Calculated properties

thorium tin nitride ThSnN (P4/nmm, tetragonal) / r2SCAN+rVV10 / transport spin polarization (negative if minority spins dominate) 0.00 % / rms Fermi velocity 9.00 10⁵ m/s / lowest Drude plasma frequency in any crystal direction 1.73 eV / resistivity × mean free path (ρλ) 23.4 10⁻¹⁶ Ω m² / ρλ along the best axis 17.2 10⁻¹⁶ Ω m² / ρλ along the worst axis 85.6 10⁻¹⁶ Ω m²
potassium tantalum telluride KTaTe2 (P63/mmc, hexagonal), temperature: 300, mass of: K, mass: 23.0 / Boltzmann equation in PET-MAD, on a structure that the potential relaxed and DFT didn't, with K's mass set to 23 / MLIP-BTE ⟨κ_l⟩ at 300 K with one element assigned a different mass 3.58 W/mK / largest principal value of the MLIP-BTE lattice thermal conductivity tensor at 300 K after mass substitution on one element 4.28 W/mK / Boltzmann-transport lattice thermal conductivity κ_l along the poorest-conducting direction at 300 K from a machine-learned force field after mass substitution on one element 2.17 W/mK / κ_L,max/κ_L,min at 300 K with the mass of one element altered (MLIP, BTE) 1.97 / MLIP-BTE mean phonon thermal conductivity κ_ph at 300 K with no isotopic disorder and the atomic mass of one element replaced 3.61 W/mK / average fractional linewidth Γ/ω at T = 300 K from the ML-potential phonon BTE with a fictitious mass for one atomic species 1.52 %
copper oxide Cu3O (P42/nnm, tetragonal), temperature: 600, bands: hse06, doping: 21 / Boltzmann transport with scattering in proportion to the density of states (r2SCAN's bands fitted to HSE06's, with spin-orbit coupling) / thermopower at 600 K for electron doping of 10²¹ cm⁻³ in the DOS scattering model 21 uV/K / Seebeck coefficient at 600 K and a hole concentration of 10²¹ cm⁻³ with a scattering rate proportional to the density of states -31 uV/K
CaY4As4Te (I4/m) / r2SCAN / crystallographic density D_x 5.23 g/cm^3 / cohesive energy of the solid 5.00 eV/atom / DOS at the Fermi level 0.02 per eV per atom
lithium indium phosphide Li3InP2 (P42/nmc, tetragonal) / ensemble Monte Carlo (on r2SCAN's valleys corrected by HSE06) / drop in electron drift velocity from its peak to its value at twice the peak field 10 % / peak electron drift velocity 1.54 10⁷ cm/s / E-field to attain 90% of max. electron velocity 33 kV/cm / Monte Carlo electron mobility along the field 720 cm²/Vs / electron ⟨E⟩ at 100 kV/cm 0.305 eV / average electron velocity over the first 50 nm at 100 kV/cm 2.13 10⁷ cm/s
scandium niobium boride ScNbB4 (Immm, orthorhombic), (001)-oriented surface / r2SCAN / surface energy per unit area 3.79 J m⁻²
magnesium beryllium selenide MgBeSe2 (I-42d, tetragonal), temperature: 300 / Boltzmann equation in PET-MAD, on a structure that the potential relaxed and DFT didn't / average lattice thermal conductivity at 300 K from the Boltzmann transport equation with a machine-learned potential 20.28 W/mK / lattice thermal conductivity along the most conductive direction at 300 K from the Boltzmann transport equation with a machine-learned potential 21.19 W/mK / smallest eigenvalue of κ_lat (ML potential, phonon BTE, T = 300 K) 18.47 W/mK / lattice thermal conductivity anisotropy ratio κ_max/κ_min at 300 K (BTE, machine-learned potential) 1.15 / direction-averaged LTC in the isotopically pure limit at 300 K (MLP-based phonon BTE) 22.41 W/mK / average phonon linewidth-to-frequency ratio at 300 K from the Boltzmann transport equation with a machine-learned interatomic potential 0.56 %
YBO3 (R-3c, rhombohedral) / PBEsol / average volume per atom 11.7 Å³/atom; vs observed: YBO3 (Cmcm): volume = 10.89 Å³/atom (diffraction)